{"compound": "In2Ga2AlSb5", "space_group": "I-4m2", "method": "SCAN+rVV10", "volume [Å³ per atom]": 30.8}
{"compound": "ordered Al0.2Sc0.4Ga0.4N", "space_group": "R-3m", "method": "r2SCAN meta-GGA", "volume [Å³ per atom]": 10.0}
{"compound": "RbNaSb2S4", "space_group": "C2", "method": "HSE06 hybrid DFT", "volume [Å³ per atom]": 29.9}
{"compound": "CoGa2", "space_group": "P4/mmm", "system": "(110) biaxial strain, ε = +1%", "method": "r2SCAN meta-GGA", "volume [Å³ per atom]": 14.8}
{"compound": "AsGa3NP", "space_group": "Imm2", "method": "r2SCAN meta-GGA", "volume [Å³ per atom]": 17.6}
{"compound": "CGe3Si6", "space_group": "Cm", "system": "uniaxial strain ∥ [001]: +3%", "method": "MACE-MPA-0 (machine-learned potential)", "volume [Å³ per atom]": 19.3}
{"compound": "AlNbRu2", "space_group": "Fm-3m", "system": "uniaxial strain ∥ [111]: +1%", "expt.": "unstrained AlNbRu2 (Fm-3m): volume 14.43 Å³/atom (diffraction)", "method": "AM05", "volume [Å³ per atom]": 14.4}
{"compound": "CSn3", "space_group": "P3m1", "method": "r2SCAN meta-GGA", "volume [Å³ per atom]": 23.4}
{"compound": "rutile vanadium dioxide", "space_group": "P42/mnm", "expt.": "volume 9.77 Å³/atom (diffraction)", "method": "PET-OMat-S (machine-learned potential)", "remark": "doubtful: it relaxed to a cell whose proportions differ from the given one's by over 8%", "volume [Å³ per atom]": 10.3}
{"compound": "CoP2RhSr", "space_group": "I-4m2", "method": "MS-PBEl", "volume [Å³ per atom]": 17.5}
{"compound": "tungsten monohydride (WH)", "space_group": "P63/mmc", "method": "r2SCAN meta-GGA", "volume [Å³ per atom]": 8.8}
{"compound": "NbNi4V", "space_group": "Cmmm", "method": "PET-OMat-S (machine-learned potential)", "volume [Å³ per atom]": 12.5}
{"compound": "AuRu2Y3", "space_group": "P4/mmm", "system": "uniaxial strain ∥ [100]: +1.5%", "method": "DFT (PBEsol)", "volume [Å³ per atom]": 20.1}
{"compound": "AuKS2", "space_group": "Pmmm", "method": "PET-OMat-S (machine-learned potential)", "volume [Å³ per atom]": 27.4}
{"compound": "AgPd2Sn", "space_group": "P4mm", "method": "DFT (PBEsol)", "volume [Å³ per atom]": 16.9}
{"compound": "Cu3S3TeV", "space_group": "R3m", "method": "TPSSh", "volume [Å³ per atom]": 21.1}
{"compound": "PdPtTe2", "space_group": "C2/m", "method": "HSE06 hybrid DFT", "volume [Å³ per atom]": 21.5}
{"compound": "Cr5Ti", "space_group": "C2/m", "method": "r2SCAN meta-GGA", "volume [Å³ per atom]": 12.0}
{"compound": "bismuth selenide (Bi2Se3)", "space_group": "C2/m", "expt.": "Bi2Se3 (R-3m): volume 28.38 Å³/atom (diffraction)", "method": "optB88-vdW", "volume [Å³ per atom]": 30.3}
{"compound": "D022 TaNi3", "space_group": "I4/mmm", "expt.": "volume 12.26 Å³/atom (diffraction)", "method": "HSE06 hybrid DFT", "volume [Å³ per atom]": 11.9}
{"compound": "Ba2TaNO3", "space_group": "Cmcm", "method": "SevenNet-0 (machine-learned potential)", "volume [Å³ per atom]": 16.8}
{"compound": "NbSe8Te3", "space_group": "C2/m", "method": "HSE06+D3(BJ)", "volume [Å³ per atom]": 24.7}
{"compound": "Mg2PbSb4Si", "space_group": "I-4", "system": "(001) biaxial strain, ε = +1.6%", "method": "vdW-DF2", "volume [Å³ per atom]": 37.0}
{"compound": "As2Al2N3P", "space_group": "Pmm2", "method": "PET-OMAD-S (machine-learned potential)", "volume [Å³ per atom]": 14.1}